Ga$_3$AsSb$_2$ in Cmc2$_1$, no. 36; DFT-r2SCAN; computed E$_g$^dir: 0.200 eV
CsRbLi$_2$Te$_2$ in P4mm, no. 99; GW (G0W0 from HSE06); computed E$_g$^dir: 3.920 eV
AgIrS$_2$ in R$\bar{3}$m, no. 166; DFT-r2SCAN; computed E$_g$^dir: 1.323 eV
Lu$_3$InC$_2$F$_4$ in Cm, no. 8; LC-ωPBE; computed E$_g$^dir: 7.053 eV
KCa$_2$InBr$_6$ in R3, no. 146, on the lattice of KSr2InBr6; B1WC; computed E$_g$^dir: 4.688 eV
CdZn$_4$Se$_2$Te$_3$ in R3m, no. 160; optB88-vdW; computed E$_g$^dir: 0.458 eV
InGa2AlSb4 in P-42m, -1% biaxial strain in the (001) plane; DFT-r2SCAN; computed E$_g$^dir: 0.531 eV
Nb$_2$FePtSn$_2$ in I$\bar{4}$2d, no. 122, -1.5% biaxial strain in the (100) plane; DFT-HSE06; computed E$_g$^dir: 1.240 eV; energy difference ΔE with respect to the unstrained lattice: 8.334 meV per atom; average in-plane stress (tensile positive): -4.855 GPa
SrTiV$_2$O$_8$ in P$\bar{3}$m1, no. 164; MS0; computed E$_g$^dir: 2.844 eV
BTe in Fmm2, no. 42; DD-r²SCANH; computed E$_g$^dir: 3.284 eV
In$_2$AlGaSe$_6$ in P1, no. 1, at 2 GPa; DFT-HSE06; computed E$_g$^dir: 1.977 eV
HfTiSn$_2$C$_4$ in P3m1, no. 156; DFT-r2SCAN; computed E$_g$^dir: 1.528 eV
GaAlAsSb in P3m1, -3.6% biaxial strain in the (0001) plane; DFT-HSE06; computed E$_g$^dir: 1.065 eV
Cd$_5$Se$_3$Te$_2$ in Imm2, no. 44, -0.8% biaxial strain in the (010) plane; DD-r²SCANH+SOC; computed E$_g$^dir: 1.445 eV; vs experimental value: CdSe0.6Te0.4 (hexagonal, P63mc): band gap = 1.55 eV (film, optical absorption)
GaIn$_4$P$_2$As$_3$ in Imm2, no. 44; evGW@r²SCAN; computed E$_g$^dir: 0.885 eV
Lu6TeO12 in R-3; DFT-PBEsol; computed E$_g$^dir: 2.549 eV
Al$_4$S$_4$BrClI$_2$ in P1, no. 1; HSE06+D3(BJ); computed E$_g$^dir: 2.803 eV; shear modulus (VRH average): 10.08 GPa; Hill-averaged Young's modulus: 25.12 GPa; Poisson's ratio (Voigt–Reuss–Hill average): 0.245
YAlO$_3$ in Pnma, no. 62, -2.4% biaxial strain in the (001) plane, other dimensions held; DFT-HSE06; computed E$_g$^dir: 7.243 eV
Pb$_2$AlTaO$_6$ in Fm$\bar{3}$m, no. 225, at 1.5 GPa; DFT-HSE06; computed E$_g$^dir: 3.772 eV
Cs$_3$Ag$_3$P$_2$ in R$\bar{3}$m, no. 166; v2-sregTM; computed E$_g$^dir: 1.543 eV
MgCd2BeS4 in Pm; DFT-HSE06; computed E$_g$^dir: 3.034 eV
CH in P$\bar{3}$m1, no. 164; MN12-SX; computed E$_g$^dir: 4.355 eV
MgZnSe$_2$ in P$\bar{4}$m2, no. 115, +1.5% shear strain between [100] and [001]; DFT-HSE06; computed E$_g$^dir: 2.877 eV
NaGeN in P6$_3$mc, no. 186; DFT-HSE06; computed E$_g$^dir: 3.029 eV